lithium magnesium germanate (Li2MgGeO4) (Pmn21, orthorhombic) by DFT (r2SCAN) => calculated minimum direct band gap 4.76 eV [measured: band gap 5.47 eV (orthorhombic Pmn2_1, powder, 300 K, diffuse reflectance spectroscopy)]